We ran HSE12s on substitutional Y on the La site (4-fold site) in La$_{5}$Ru$_{2}$Sn (Fmmm) (sublattice concentration 1/20) and found that its density of states within about 0.4 eV of the Fermi energy is 0.766 states/eV per atom.
When substitutional Sc on the La site in CoLaSrY$_{2}$ (P2/m) (sublattice concentration 1/6) is calculated with hybrid DFT (HSE06), the density of states within about 0.4 eV of the Fermi energy is 0.898 states/eV per atom.
We ran optB88-vdW on the (001) surface plane of CoCu$_{2}$ (P2/m) (18.5-Å-thick slab) (remark: doubtful: it includes the strain energy of another functional's geometry) and found that its specific surface energy is 2.21 J m⁻².
When a neutral C vacancy (next to 4 Mo and 2 W) in C$_{3}$Mo$_{5}$W (Cm) (supercell of 36 atoms) is calculated with r2SCAN+SOC, the density of states within about 0.4 eV of the Fermi energy is 0.472 states/eV per atom.
When the (0001) surface plane of Nb$_{3}$Pt$_{2}$Ti$_{4}$ (P$\bar{3}$m1) (8.4-Å-thick slab) is calculated with DFT (r2SCAN), the WF is 3.33 eV.
When a neutral La vacancy in Cl$_{2}$HLa (R3m) (supercell of 28 atoms) is calculated with HSE06+D3(BJ) (remark: doubtful: differences from other cells or methods may come from unequal k-meshes, smearings or other settings), the largest local spin magnetic moment μ$_{spin}$ is 0.521 μ_B.
When a neutral Al vacancy in AlBrI$_{2}$ (Cm) (supercell of 36 atoms) is calculated with rVV10 (remark: doubtful), the total magnetic moment per cell is 0.282 μ_B and the largest local spin magnetic moment μ$_{spin}$ is 0.037 μ_B.
We ran hybrid DFT (HSE06) on substitutional Ta on the Zr site in GaPd$_{9}$Zr$_{2}$ (P4/mmm) (sublattice concentration 1/4) and found that its density of states within about 0.4 eV of the Fermi energy is 0.101 states/eV per atom.
When a neutral native Bi interstitial in Bi$_{3}$Ga$_{3}$Sc$_{10}$ (P$\bar{6}$2m) (supercell size: 32 atoms, reference: pure elements) is calculated with hybrid DFT (HSE06) (remark: doubtful: it includes the strain energy of another functional's geometry), the ΔE$_{f}$ is -0.14 eV.
When a neutral C vacancy (site 4 of 6) in C$_{6}$Hf$_{4}$NbTi (P3m1) (supercell of 48 atoms) is calculated with DFT (r2SCAN), the average outward displacement of the defect's nearest neighbors is 0.066 Å and the maximum atomic displacement in the host lattice is 0.085 Å.
When a neutral Ba antisite on the Ir site in BaGa$_{9}$Ir$_{2}$ (P6/mmm) (supercell size: 24 atoms, reference: pure elements) is calculated with DFT (PBEsol), the ΔE$_{f}$ is 8.95 eV.
When Ni$_{2}$SbSn (Pbcm) is calculated with hybrid DFT (HSE06), the theoretical band gap is 0.00 eV.
We ran DFT (r2SCAN) on Zn substituting for Cd (site 2 of 3) in ScCd3InO6 (R3m) (1 in 12) and found that its cell parameter a is 3.486 Å, its lattice parameter c is 45.19 Å, its average bond length at the dopant site (4 nearest neighbors) is 1.988 Å and its relative change in volume per atom is -1.478 %.
We ran mBEEF on Heusler InNi$_{2}$Zr and found that its density of states within about 0.4 eV of the Fermi energy is 0.703 states/eV per atom.
We ran DFT (PBEsol) on Gd2CCl (R-3m) and found that its cell parameter a is 3.646 Å, its lattice parameter c is 20.04 Å, its theoretical density is 7.817 g/cm³, its mean NN distance is 2.589 Å and its shortest nearest-neighbor distance is 2.475 Å. Experiment gives it a = 3.69, c = 20.308 Å (X-ray powder diffraction).
We ran DFT (LDA) on a neutral Sc vacancy (site 1 of 2) in C$_{2}$SbSc$_{4}$Sn (P$\bar{6}$m2) (supercell size: 32 atoms, reference: pure elements) (remark: doubtful: it includes the strain energy of another functional's geometry) and found that its ΔE$_{f}$ is 5.35 eV.
When Fe substituting for Co in NbIr2Co (P4/mmm) (1 in 8) is calculated with DFT (PBEsol) (remark: doubtful: the cells may be in different spin or electronic states, so their differences needn't come from the stated change), the substitution energy is 0.19 eV.
When CuMoPt$_{2}$ (P4/mmm) is calculated with r2SCAN+SOC, the density of states within about 0.4 eV of the Fermi energy is 0.559 states/eV per atom.
When a (010) slab of Al$_{2}$O$_{7}$Si$_{2}$ (ca. 12 Å thick, in the ordered crystal's own setting, outermost Al sites occupied by Sc) is calculated with HSEsol, the theoretical lowest direct bandgap is 5.630 eV.
When substitutional F on the S site in AsCu$_{3}$S$_{4}$ (P$\bar{4}$3m) (sublattice concentration 1/16) is calculated with HSEsol (remark: doubtful: the average over energy may be far from the value at the Fermi level itself, and can even change the other way), the density of states within about 0.4 eV of the Fermi energy is 0.212 states/eV per atom.
When the (10-10) surface of Mg3Ir2CuIn3 (P-62m) (19.8 Å film) is calculated with hybrid DFT (HSE06), the theoretical band gap is 0.00 eV.
We ran DFT (PBEsol) on Sc$_{3}$SiZr$_{5}$ (Fmm2) and found that its density of states within about 0.4 eV of the Fermi energy is 1.239 states/eV per atom and its enthalpy of mixing ΔH$_{mix}$ from the I4/mmm end members Sc$_{8}$Si and Zr$_{8}$Si is 3.345 meV per atom.
When CoNi$_{3}$Rh$_{12}$ (P4/mmm) is calculated with PBEsol+DMFT, the largest local d moment surviving at long times in the paramagnet is 1.059 μ_B and the maximum equal-time d-shell moment is 1.766 μ_B.
When a neutral Sb antisite on the In site (site 3 of 6) in As$_{7}$Ga$_{2}$In$_{6}$Sb (Cm) (supercell of 48 atoms) is calculated with r2SCAN+D3(BJ) (remark: doubtful), the total magnetic moment per cell is 0.444 μ_B and the largest local spin magnetic moment μ$_{spin}$ is 0.062 μ_B.
We ran DFT (r2SCAN) on W substituting for In in CuAu-ordered CuInS2 (P-4m2) (1 in 8) and found that its substitution energy is 2.55 eV.
When a sheet of FePbO3 (R-3) (2 layers) is calculated with r2SCAN+rVV10, the net magnetic moment μ is 0.80 μB per atom.
When I substituting for Te in Na5CuO2Te (P4/mmm) (1 in 4) is calculated with DFT (r2SCAN), the total magnetic moment per cell is 1 μ_B and the largest local spin magnetic moment μ$_{spin}$ is 0.020 μ_B.
When Ru substituting for Ge (6-fold site) in Ge3N4 (I41/amd) (1 in 12) is calculated with r2SCAN-L, the total magnetic moment per cell is 1.999 μ_B and the largest local spin magnetic moment μ$_{spin}$ is 1.433 μ_B.
When substitutional S on the O site (site 2 of 3) in Bi$_{2}$Ge$_{2}$O$_{7}$ (C2/m) (sublattice concentration 1/21) is calculated with HISS+SOC, the theoretical max. energy gap near E$_{F}$ is 3.462 eV and the theoretical gap between the highest occupied and lowest unoccupied levels is 3.462 eV.
When a neutral Se interstitial in Zn8SSe7 (P1) (32-atom cell, from the pure elements) is calculated with r2SCAN+rVV10, the ΔE$_{f}$ is 2.41 eV.
We ran hybrid DFT (HSE06) on substitutional Mo on the vanadium site in PtSi$_{2}$V$_{2}$ (P4/mbm) (sublattice concentration 1/12) and found that its density of states within about 0.4 eV of the Fermi energy is 0.462 states/eV per atom.
We ran DFT (PBEsol) on the (111) surface plane of Ag$_{3}$In$_{8}$Zn (Pm$\bar{3}$m) (7.5-Å-thick slab) (remark: doubtful) and found that its density of states within about 0.2 eV of the Fermi energy is 0.372 states/eV per atom.